cubic Hf3N4 (+1.5% biaxial strain in the (110) plane) was studied in SCAN, where its calculated energy band gap equals 1.23 eV. In the lab, unstrained Hf3N4 (I-43d) shows a band gap of 1.8 eV (at an unstated temperature, by x-ray absorption and emission).
Within r2SCAN+D3(BJ), Kr (space group P63/mmc) is found to have a calculated energy band gap of 8.05 eV. In the lab, Kr (solid, Fm-3m) shows a band gap of 11.7 eV (20 K, optical absorption).
CrMoZrN3 (space group Imm2) was studied in hybrid DFT (HSE06), where its calculated energy band gap equals 0.00 eV.
Within hybrid DFT (HSE06), wurtzstannite SnZnCu2S4 is found to have a calculated energy band gap of 1.39 eV.
Hf2Te (space group C2/m) (+1% biaxial strain in the (001) plane) was studied in DFT (r2SCAN), where its calculated energy band gap equals 0.00 eV.
AuAg2Se2 (space group C2/m) was studied in DFT-PBEsol, where its calculated energy band gap equals 0.00 eV.
ZrMnY2S6 (space group R3) (+0.8% biaxial strain in the (10-10) plane) was studied in hybrid DFT (HSE06), where its calculated energy band gap equals 2.59 eV.
Within AM05, CoNi4Ru2Si4 (space group P3m1) is found to have a calculated energy band gap of 0.00 eV.
Within hybrid DFT (HSE06), AgCuPt2Mn4 (space group C222) (+3% biaxial strain in the (001) plane, other dimensions held) is found to have a calculated energy band gap of 0.00 eV.
Bi3Tl3Te5Se (space group Cm) was studied in DFT (r2SCAN), where its calculated energy band gap equals 0.79 eV.
TaAgI6 (space group C2/m) was studied in MGGAC, where its calculated energy band gap equals 0.49 eV.
Li2CuTaSe2S2 (space group Fmm2) was studied in r2SCAN0, where its calculated energy band gap equals 2.88 eV.
Within hybrid DFT (HSE06), CaZn (space group Pm-3m) is found to have a calculated energy band gap of 0.00 eV.
Ir3Cr (space group Pm-3m) was studied in hybrid DFT (HSE06) (remark: doubtful), where its calculated energy band gap equals 0.00 eV.
Within DFT (r2SCAN), GaZnPdIr2FeTi2 (space group I212121) (+2.4% uniaxial strain along [100], other dimensions held) is found to have a calculated energy band gap of 0.00 eV.
MoV2Ge6 (space group C222) was studied in WC, where its calculated energy band gap equals 0.00 eV.
Within r2SCAN+D3(BJ), Zr2TiHfO8 (space group C2) is found to have a calculated energy band gap of 3.49 eV.
Within DFT (LDA), Al3Sc9N2 (space group P-3m1) (at 8 GPa) is found to have a calculated energy band gap of 0.00 eV.
Within LDA (VWN), rock-salt HfN (space group Fm-3m) is found to have a calculated energy band gap of 0.00 eV. Measurements on it find a band gap of 0 eV (a metal, no gap).
RhSmP (space group I41md) (on the lattice of LaRhP) was studied in hybrid DFT (HSE06), where its calculated energy band gap equals 0.00 eV.
InAgTe2 (space group P21) was studied in evGW0@r2SCAN, where its calculated energy band gap equals 0.39 eV. As measured, InAgTe2 (chalcopyrite, I-42d) has a band gap of 0.97 eV (300 K).
Within hybrid DFT (HSE06), Rb2I3BrF2 (space group I4mm) (on the lattice of Cs2I3BrF2) is found to have a calculated energy band gap of 2.24 eV.
Within hybrid DFT (HSE06), HfPtS2Se2 (space group Cm) (on the lattice of HfSnS2Se2) is found to have a calculated energy band gap of 1.07 eV.
NbCsS2 (space group P-6m2) was studied in hybrid DFT (HSE06), where its calculated energy band gap equals 0.61 eV.
Within AM05, Sc8Si4TeSe3 (space group R-3m) is found to have a calculated energy band gap of 0.00 eV.
Within HSE12s, a two-dimensional structure of MoSnS4 (+1.6% biaxial strain in its plane) is found to have a calculated energy band gap of 0.22 eV.
Ru4Ti3 (space group I4/mmm) was studied in LAK, where its calculated energy band gap equals 0.00 eV.
Within GW (G₀W₀@PBE), TiSn2SSe5 (space group P3m1) is found to have a calculated energy band gap of 1.00 eV.
CdAlMg6Ca8 (space group Cmmm) was studied in DFT (r2SCAN), where its calculated energy band gap equals 0.00 eV.
InPt4Ce (space group F-43m) (+2% biaxial strain in the (001) plane) was studied in OFR2, where its calculated energy band gap equals 0.00 eV. When unstrained InPt4Ce (cubic, F-43m) is measured, the band gap is 0 eV (a metal, no gap).
Ni2Co2IrSi10 (space group R3m) (at 3 GPa) was studied in hybrid DFT (HSE06), where its calculated energy band gap equals 0.00 eV.
Within WC, AuSi (space group P63/mmc) is found to have a calculated energy band gap of 0.00 eV.